First-principles data

We ran r2SCAN meta-GGA on CdI2-type MgBr2 [P-3m1] and found that its theoretical band gap is 5.09 eV. Experimentally, it has a band gap of 8.2 eV. We ran GW (G0W0@PBE) on tetragonal ScNbO4 [P-4m2, No. 115] (lattice parameters set to AlNbO4 values) and found that its theoretical smallest direct gap is 3.401 eV. In experiments on unstrained ScNbO4 (monoclinic wolframite-type, P2/c), the band gap is 4.8 eV (powder, UV-vis diffuse reflectance). When orthorhombic PbMgSSe [Pmm2, No. 25] is calculated with r2SCAN meta-GGA, the theoretical smallest direct gap is 2.120 eV. We ran MACE-MPA-0 (machine-learned potential) on NbTi2MoC4 [Cmm2] (remark: without LO-TO splitting) and found that its highest zone-center phonon frequency is 544 cm⁻¹. We ran r2SCAN+rVV10 on hexagonal MoVS2Se2 [P-6m2, No. 187] and found that its theoretical band gap is 0.00 eV. We ran DFT (PBEsol) on tetragonal NaScO2 [I41/amd, No. 141] (pressurized to 6 GPa) and found that its change in volume is -4.391 %. We ran r2SCAN meta-GGA on hexagonal PbTe [P63/mmc, No. 194] (-4.5% biaxial strain parallel to (0001)) and found that its volume is 33.4 Å³ per atom. In experiments on unstrained PbTe (Fm-3m), the volume is 33.73 Å³/atom (diffraction). When orthorhombic InVO4 [Cmmm, No. 65] is calculated with PW91, the theoretical smallest direct gap is 0.620 eV. When tetragonal BaPbZr2O6 [P4/mmm, No. 123] is calculated with DFT (PBEsol), the theoretical band gap is 3.29 eV. We ran PET-OMAD-S (machine-learned potential) on GaAl2 [I4/mmm] (at 5 GPa) (remark: without LO-TO splitting) and found that its highest zone-center phonon frequency is 315 cm⁻¹. We ran r2SCAN meta-GGA on trigonal TiGeSi2O8 [P3m1, No. 156] and found that its volume is 19.5 Å³ per atom. When monoclinic HfPt2Te6 [C2/m, No. 12] is calculated with DFT (PBE), the density of states within about 0.2 eV of the Fermi level is 0.300 states/eV per atom. When trigonal Mo2SSeTe2 [P3m1, No. 156] is calculated with vdW-DF, the theoretical smallest direct gap is 0.972 eV. When trigonal Na3Li3Bi2 [P3m1, No. 156] (lattice parameters set to Na3Li3Sb2 values) is calculated with HSE06@PBE, the theoretical band gap is 0.76 eV. We ran DFT-LDA on a sheet of Ti2SSe3 and found that its density of states within about 0.2 eV of the Fermi level is 0.258 states/eV per atom. We ran Stillinger-Weber (force field) on trigonal Hg2Zn2S3Se [P3m1, No. 156] (+1.2% biaxial strain parallel to (11-20)) and found that its energy relative to the unstrained cell is 2.384 meV/atom and its mean in-plane stress, positive in tension is 1.355 GPa.